Computed values

Formula, Symmetry, System, experiment, Functional, Remark, Result
monoclinic BaMg2Si2O7, C2/c, uniaxial [100] strain of +2%, unstrained BaMg2Si2O7 (C2/c): volume 13.19 Å³/atom (diffraction), r2SCAN meta-GGA, -, mean atomic volume 13.3 Å^3/atom
Hf2AuAl, I4/mmm, -, -, HSE06 hybrid DFT, -, E_f -0.41 eV per atom
monoclinic CH4N2S, P21/c, pressure: 8 GPa, -, DFT-LDA, -, calculated smallest direct gap 3.719 eV
Co3Al4, I4/mmm, "+1.5% biaxial strain in the (001) plane, other dimensions held", -, DFT (PBEsol), -, calculated bandgap energy 0.00 eV
Ta4Ir5Bi5, I-4, -, -, HSE06 hybrid DFT, -, density 14.72 g/cm³; mean nearest-neighbour distance 2.631 angstrom; unit-cell edge length a 9.870 angstrom; unit-cell edge length c 6.324 angstrom; average distance from the Bi site to the atoms in its nearest-neighbour shell 2.969 angstrom
trigonal Zr2TiS6, P-31m, -, -, rev-vdW-DF2, -, elastic tensor component C33 42.34 GPa; elastic tensor component C44 12.05 GPa; Poisson's ratio (Hill) 0.217
Ga4NP2As, Cm, +3% uniaxial strain along [001], -, PET-OMat-S (machine-learned potential), -, mean atomic volume 19.2 Å^3/atom
orthorhombic ordered In0.5Ga0.5Te, I222, pressure: 2 GPa, -, r2SCAN meta-GGA, -, distance from Ga to its farthest first-shell neighbor 3.547 angstrom; change in cell volume -6.942 %
C3H5AuClN, P21/m, at 2 GPa, -, HSE06+D3(BJ), without LO-TO splitting, maximum zone-center phonon frequency (no LO-TO splitting) 3188 cm-1
orthorhombic TiAl2, Cmcm, -, -, r2SCAN meta-GGA, -, D(E) averaged from about 0.2 eV below to about 0.2 eV above EF 0.670 states/eV per atom
orthorhombic MgAs2, Cmce, -, -, r2SCAN meta-GGA, -, incompressibility 57 GPa
trigonal NaLi2LuP2, P-3m1, -, -, r2SCANh, -, calculated smallest direct gap 2.317 eV
Mn2Fe5Co3, P2/m, -, -, r2SCAN meta-GGA, -, calculated bandgap energy 0.00 eV
rhombohedral Y3TiCo8, R3m, pressure: 5 GPa, -, OFR2, doubtful, net spin moment 0.55 μB per atom
orthorhombic Y4CoCuS2, Amm2, (001) plane strained biaxially by +1.5%, -, WC, -, mean atomic volume 20.8 Å^3/atom
orthorhombic tridymite (SiO2), C2221, (010) plane strained biaxially by +2.4%, unstrained SiO2 (C2221): volume 15.08 Å³/atom (diffraction), HSE06 hybrid DFT, -, mean atomic volume 16.3 Å^3/atom
rhombohedral Al3BAs4, R3m, -, -, CAM-B3LYP, -, calculated smallest direct gap 4.188 eV
Be2SnSiPAs3, P1, -, -, PET-OMat-S (machine-learned potential), -, E_f -0.21 eV per atom
tetragonal ordered In4.5Ga0.5Pb, P4/mmm, (010) plane strained biaxially by +0.5%, -, r2SCAN meta-GGA, "doubtful: the k-mesh, or the interpolation on it, may be too coarse", shortest Ga nearest-neighbour distance 3.168 angstrom; distance from Ga to its farthest first-shell neighbor 3.593 angstrom; perpendicular strain ε⊥ along the (010) normal -0.504 %
trigonal TaPt3Se6Te2, P3m1, -, -, HSE06+D3(BJ), doubtful: it includes the strain energy of another functional's geometry, E_f -0.48 eV per atom
cubic CrMn2Fe, Fm-3m, -, -, MS-PBEl, doubtful, E_f -0.03 eV per atom
Bi10Te3, R-3m, -, -, DFT-LDA, doubtful: it includes the strain energy of another functional's geometry, E_f -0.08 eV per atom
CsScMnI6, P312, -, -, r2SCAN meta-GGA, -, me* 1.83 m_e
orthorhombic ZnSiBiSb, I212121, -, -, DFT (PBEsol), -, minimum optical phonon frequency ω_min at the Γ point (imaginary modes negative) 40.78 cm-1
tetragonal Ag5Cu2, I4/mmm, -, -, DFT (PBEsol), -, minimum optical phonon frequency ω_min at the Γ point (imaginary modes negative) 58.86 cm-1
monoclinic ZrTi2Nb6, C2/m, -, -, HSE06 hybrid DFT, -, mean atomic volume 18.2 Å^3/atom
ZnPb3Se2Te2, Cmmm, -, -, DFT-LDA, doubtful: it includes the strain energy of another functional's geometry, E_f -0.36 eV per atom
orthorhombic NbSnSi6C4Ge4, Amm2, -, -, DFT (PBEsol), -, calculated bandgap energy 0.00 eV
orthorhombic LuNiAl2, Cmcm, same cell size and shape as LuNiIn2, -, AM05, -, calculated bandgap energy 0.00 eV
tetragonal LaAgSbF, P4/nmm, -, -, PBEsol+D3(BJ), -, D(E) averaged from about 0.2 eV below to about 0.2 eV above EF 0.037 states/eV per atom
monoclinic In5GaN5As, Cm, (001) plane strained biaxially by -2%, -, r2SCAN meta-GGA, -, distance from Ga to its farthest first-shell neighbor 2.081 angstrom; perpendicular strain ε⊥ along the (001) normal 1.931 %
rhombohedral HfTi3C3Si, R3m, -, -, HSE06 hybrid DFT, -, mean atomic volume 12.1 Å^3/atom